compound, symmetry, experiment, functional, volume [Å³ per atom]
Ag₂Pd₆La₃, Im-3m, -, r²SCAN, 21
Ga₁₀RhLa₂, I4/mmm, -, r²SCAN, 19
C₁₂H₁₉NOZn, P-1, -, r²SCAN+rVV10, 8
CrHgRbF₆, P312, -, r²SCAN+U, 18
AuNiSc₂, P4/mmm, -, r²SCAN, 17
Pd₆RhNi, P4/mmm, -, r²SCAN, 14
Mn₂ErO₅, Pbam, volume = 10.78 Å³/atom (diffraction), r²SCAN+U, 11
BaSm2CuO5, Pnma, volume = 14.42 Å³/atom (diffraction), r²SCAN, 14
HoPbCsCl₆, P312, -, r²SCAN+rVV10, 36
TcLiKBr₆, P-31c, -, r²SCAN+rVV10, 31
PtBa₃As₄, Immm, -, r²SCAN+rVV10, 30
Ca3FeAlHf2SiO12, I-42d, -, r²SCAN+U, 12